How well do first-principles methods describe CeNiGe (Pnma)?

Volume. In the lab it is 18.83 Å³/atom (diffraction). Calculations give 18.63 Å³/atom with DFT-r2SCAN.